DFT results

Calculations on chalcopyrite GaAgSe2 with DFT (PBE) yield a cell volume per atom of 25.7 Å3/atom. Measurements on it find a volume of 24.42 Å³/atom (diffraction). With B3LYP, we obtain for γ-CuCl a bulk modulus of 41 GPa. Experimentally, it has a bulk modulus of 39.3 GPa (sphalerite). Calculations on rock salt SrSe in Fm-3m, #225 with rVV10 yield a bulk modulus of 44 GPa. Measurements on it find a bulk modulus of 45 GPa. Calculations on D024 ZrPd3 in P63/mmc with r²SCANh yield a cell volume per atom of 15.9 Å3/atom. As measured, it has a volume of 15.74 Å³/atom (diffraction). Calculations on Pd3P2S8 in P-3m1, #164 (r2SCAN+rVV10 optimized structure) with QSGW with the vertex yield a computed band gap Eg of 2.95 eV. When it is measured, the band gap is 2.2 eV. With OFR2, we obtain for AlTa4C3 MAX phase a stiffness matrix element C33 of 392 GPa, a stiffness matrix element C44 of 180 GPa and a stiffness matrix element C66 of 149 GPa. With B3LYP, we obtain for CdSb-type ZnAs a formation energy of -0.20 eV atom⁻¹. With BLYP, we obtain for pseudo-hollandite Cr5TlSe8 a computed smallest valence-to-conduction band separation at the same k-point of 0.74 eV. With PBE+D3, we obtain for IrO2 in P42/mnm, #136 a cell volume per atom of 10.7 Å3/atom. In the lab, it shows a volume of 10.68 Å³/atom (diffraction). With hybrid DFT (HSE06), we obtain for RuB2-type OsB2 a cell length a of 2.855 Å, a b-axis lattice constant of 4.667 Å and a lattice parameter c of 4.069 Å. Measurements on OsB2 (Pmmn) find a = 4.673, b = 2.87, c = 4.079 Å (orthorhombic OsB2 type, single crystal, 100 K, Pmmn setting, single-crystal XRD, on the paper's own axes). Calculations on Hf3Si2 in P4/mbm, #127 with BLYP yield a formation energy of -0.60 eV atom⁻¹. Calculations on calcite (CaCO3) with B3LYP yield a bulk modulus of 77 GPa. Measurements on CaCO3 (R-3c) find a bulk modulus of 73.2 GPa (calcite).